Q: What does HSE give for NaMnCl3 (sodium manganese trichloride) in No. 148 (-1.5% biaxial strain in the (11-20) plane)?
A: The volume is 23.4 Å^3/atom.
As measured, unstrained NaMnCl3 (R-3) has a volume of 23.36 Å³/atom (diffraction).

Task: estimate the rev-vdW-DF2 result for CsCuC2 in No. 123.
Answer: volume 28.2 Å^3/atom

Q: What does r2SCAN+D3(BJ)-ATM+SOC give for Hg3As2BrCl in P1?
A: The volume is 29.5 Å^3/atom.

Q: What does PET-OMAD-S (machine-learned potential) give for A15 Nb3Ir?
A: The volume is 16.7 Å^3/atom.
When Nb3Ir (Pm-3n) is measured, the volume is 16.92 Å³/atom (diffraction).

Q: What does WC give for NaSc2BiO6 in No. 146 (at 8 GPa)?
A: The volume is 12.0 Å^3/atom.

Task: estimate the vdW-DF result for SrLaAuIn in No. 216.
Answer: volume 31.2 Å^3/atom

Task: estimate the GGA-PBEsol result for Ti3InN in No. 221.
Answer: volume 14.3 Å^3/atom

Q: What does HSE12s give for Nb2Fe in No. 164 (remark: doubtful: a missing or small moment may come from starting with too little spin, or none)?
A: The volume is 15.4 Å^3/atom.

Task: estimate the r²SCAN result for TiCo2In in No. 225 (remark: doubtful).
Answer: volume 13.8 Å^3/atom

Task: estimate the r²SCAN result for Ga3AlN3P in P3m1.
Answer: volume 13.2 Å^3/atom

Q: What does LAK give for Zr2As in No. 189?
A: The volume is 20.5 Å^3/atom.

Task: estimate the r²SCAN result for MnNi4Ga3 in No. 166.
Answer: volume 12.0 Å^3/atom

Task: estimate the GGA-PBEsol result for Ti3Pt3Ge2C in I-4m2.
Answer: volume 16.2 Å^3/atom

Q: What does r²SCAN give for BaCu2S2 in No. 141?
A: The volume is 25.0 Å^3/atom.
In the lab, BaCu2S2 (Pnma) shows a volume of 19.51 Å³/atom (diffraction).

Task: estimate the GGA-PBEsol result for Hf2TaAlC4 in Pmmm.
Answer: volume 11.4 Å^3/atom

Task: estimate the r²SCAN result for In2Al5Sb4As3 in No. 160 (at 2 GPa).
Answer: volume 27.3 Å^3/atom

Task: estimate the GGA-PBEsol result for SrSbBiO6 in No. 149.
Answer: volume 15.2 Å^3/atom

Q: What does SevenNet-l3i5 (machine-learned potential) give for Ag3Hg2In3Te8 in No. 81?
A: The volume is 35.7 Å^3/atom.

Q: What does HSE give for CuAu in No. 191?
A: The volume is 16.8 Å^3/atom.
Measurements on CuAu (P4/mmm) find a volume of 14.39 Å³/atom (diffraction).

Task: estimate the r²SCAN result for SrHfPt2 in No. 123.
Answer: volume 21.4 Å^3/atom

Q: What does SOGGA11 give for WMo5 in No. 12?
A: The volume is 15.6 Å^3/atom.

Task: estimate the GGA-PBEsol result for Cd2MgHg2ZnS6 in Cm.
Answer: volume 23.5 Å^3/atom

Task: estimate the r²SCAN result for HgSe (mercury selenide) in No. 36.
Answer: volume 29.6 Å^3/atom
When HgSe (F-43m) is measured, the volume is 28.07 Å³/atom (diffraction).

Task: estimate the GFN1-xTB (tight binding) result for Al5P4As in Imm2 (at 2 GPa).
Answer: volume 20.9 Å^3/atom